Cs₂HgSe₂ [I4/mmm] by DFT-HSE06 -> computed band gap 2.72 eV [experimental value: Cs2HgSe2 (Pbam): optical gap = 3.0 eV (at an unstated temperature, by diffuse reflectance, on a powder)]
YSeF [P6₃mc] by DFT-HSE06 -> computed band gap 3.52 eV
NaRhCl₆ [R3̄] by DFT-HSE06 -> computed band gap 0.00 eV
Ag₄SnSb [P4/mmm] by DFT-HSE06 -> computed band gap 0.00 eV
BaNa₂La [P4/mmm] by DFT (LDA) -> computed band gap 0.00 eV
CdZnSc₄O₈ [F4̄3m], in the CdZnIn₄O₈ lattice by DFT-HSE06 -> computed band gap 4.45 eV
D022 VPd₃ [I4/mmm], +3% shear, axes [100] and [001] by DFT-r2SCAN -> computed band gap 0.00 eV
Pb₄CdTe₅ [R3̄m] by DFT-r2SCAN -> computed band gap 0.73 eV
CaOBr [C2/m] by HSE06+D3(BJ) -> computed band gap 4.86 eV
Ca₄Zr₃O₁₀ [I4/mmm] by DFT-r2SCAN -> computed band gap 3.70 eV
Al₂B₂AsP₃ [Pm] by DFT-HSE06 -> computed band gap 1.34 eV
tetragonal KNbO₃, -1.5% uniaxial strain parallel to [001] by DFT-r2SCAN -> computed band gap 1.98 eV
Al2SbBi [I-42d], on the lattice of Ga2SbBi by DFT-HSE06 -> computed band gap 1.26 eV
β-NaFeO2-type ZnGeN₂ by B3PW91 -> computed band gap 3.56 eV [experimental value: band gap = 3.2 eV]
chalcopyrite MgSiP2 [I-42d] by MN15 -> computed band gap 3.18 eV [experimental value: band gap = 2.03 eV (chalcopyrite)]
CrPdNi₄ [F4̄3m] by DFT-HSE06 (remark: not the ground state) -> computed band gap 0.00 eV
LiZn₂GaAl [F222] by optPBE-vdW -> computed band gap 0.00 eV
Al₂B₃N₅ [Imm2] by TASK -> computed band gap 4.39 eV
GaBP₂ [P4̄m2], +0.5% uniaxial strain parallel to [001] by DFT (LDA) -> computed band gap 0.26 eV
SiGeBi2Se6 [P31m] by optPBE-vdW -> computed band gap 0.61 eV
N₃SO₂F [Cc], pressure: 0.5 GPa by r2SCAN+D4 -> computed band gap 4.91 eV
SeO3 [P6322] by DFT-HSE06 -> computed band gap 0.31 eV
Nb₂TiMo₃ [Cmm2] by revTPSS -> computed band gap 0.00 eV
In₃Ga₅P₂As₆ [R3m], +2.4% shear, axes [11̄00] and [0001] by DFT-PBEsol -> computed band gap 0.00 eV